Q: What does r2SCAN give for the (0001) surface of hcp Ni in P63/mmc (10.0 Å film)?
A: The net magnetic moment is 0.72 μB per atom.

Task: estimate the PBEsol result for a K<sub>2</sub>MoCl<sub>6</sub>(111) slab in Fm-3m (22.5 Å slab).
Answer: density of states within about 0.2 eV of the Fermi level 0.579 states/eV per atom, spin polarisation near the Fermi level 100 % and largest spin moment on one atom 1.269 μB

Q: What does LDA give for Hf<sub>2</sub>ZrPtS<sub>8</sub> in P-1?
A: The volume is 19.9 Å³ per atom.

Q: What does PBEsol give for a neutral As-on-Sb antisite (site 3 of 3) in Al7As4Sb3 in R3m (42-atom cell, from the pure elements)?
A: The formation energy is -0.78 eV.

Q: What does PBEsol give for a cristobalite-type GeO<sub>2</sub>(001) slab in P4<sub>1</sub>2<sub>1</sub>2 (7.2 Å slab)?
A: The ionization potential is 8.07 eV.

Task: estimate the PBEsol result for MgCdSnGeO6 in R3.
Answer: formation energy -1.84 eV per atom

Q: What does PBE give for a silver substitutional on bismuth (Ag<sub>Bi</sub>) in Cu<sub>3</sub>Sn<sub>2</sub>Bi in P-3m1 (on 1 of 6 sublattice sites)?
A: The density of states within about 0.4 eV of the Fermi level is 0.362 states/eV per atom.

Task: estimate the PBEsol result for an ordered PtGe<sub>0.5</sub>Si<sub>0.5</sub>(010) slab in P2<sub>1</sub>/m (3.6 Å slab).
Answer: density of states within about 0.2 eV of the Fermi level 0.630 states/eV per atom

Task: estimate the PBEsol result for an iridium substitutional on ruthenium (Ir<sub>Ru</sub>) in RuNiSi<sub>2</sub> in P4/mmm (on 1 of 8 sublattice sites).
Answer: substitution energy 0.42 eV

Q: What does vdW-DF-C09 give for a Ni<sub>3</sub>In<sub>2</sub>Bi<sub>2</sub>(001) slab in C2/m (15.4 Å slab)?
A: The density of states within about 0.2 eV of the Fermi level is 0.625 states/eV per atom.

Task: estimate the rVV10 result for a 2D sheet of CdCl<sub>2</sub> in R-3m (3 ML).
Answer: electron affinity 4.74 eV

Q: What does HSE06 give for O1-CoO<sub>2</sub> in P-3m1?
A: The largest spin moment on one atom is 1.131 μB.

Q: What does PBEsol give for a cubic SrF<sub>2</sub>(111) slab (13.3 Å slab)?
A: The electron affinity is 1.25 eV.

Task: estimate the PBEsol result for neutral interstitial nitrogen (N<sub>i</sub>) in LiIn in Pm-3m (supercell of 32 atoms).
Answer: largest shift of a host atom 0.424 Å

Q: What does PBEsol give for a gallium substitutional on silicon (Ga<sub>Si</sub>) in stishovite (SiO<sub>2</sub>) in P4<sub>2</sub>/mnm (on 1 of 8 sublattice sites)?
A: The lattice constant a is 4.239 Å, the lattice constant c is 2.718 Å, the mean distance from the doped site to its 6 nearest neighbours is 1.914 Å and the change in volume per atom is 3.479 %.

Q: What does PBEsol give for an ordered Ta<sub>0.5</sub>Nb<sub>0.5</sub>Ru(110) slab in P4/mmm (6.4 Å slab)?
A: The density of states within about 0.2 eV of the Fermi level is 0.826 states/eV per atom.

Task: estimate the rev-vdW-DF2 result for P substituting for S in PdPtSTe in R3m (1 in 7).
Answer: density of states within about 0.4 eV of the Fermi level 0.483 states/eV per atom

Q: What does PBE give for an α-cristobalite-like CO<sub>2</sub>(001) slab (7.1 Å slab)?
A: The calculated band gap is 5.46 eV.

Q: What does PBEsol give for a neutral In vacancy (6-fold site) in InGaO3 in Cm (30-atom cell, from the pure elements)?
A: The formation energy is 8.73 eV.

Q: What does rigid-ion Morse (force field) give for ordered Zr<sub>0.75</sub>Ti<sub>0.25</sub>O<sub>2</sub> in I-42m (remark: doubtful)?
A: The energy of mixing from ZrO2 and TiO2 in the P42/nmc structure is 37.10 meV/atom.

Q: What does LDA give for a 2D sheet of CNH<sub>6</sub>F in R3m (1L) (remark: doubtful)?
A: The ionization potential is 8.15 eV.

Q: What does PBEsol give for a tellurium substitutional on phosphorus (Te<sub>P</sub>) in NiAs-type AlP (-0.5% biaxial strain in the (0001) plane, 1/36 doping) (remark: doubtful)?
A: The density of states within about 0.4 eV of the Fermi level is 0.153 states/eV per atom.

Q: What does rev-vdW-DF2 give for a 2D sheet of rhombohedral graphite (C) (2 ML) (remark: doubtful)?
A: The work function is 4.45 eV.
In experiments on C (graphene, P63/mmc), the work function is 4.34 eV (monolayer, film).

Task: estimate the rev-vdW-DF2 result for Pt<sub>3</sub>Te<sub>2</sub> in I4/mmm (remark: doubtful: it includes the strain energy of another functional's geometry).
Answer: formation energy 0.04 eV per atom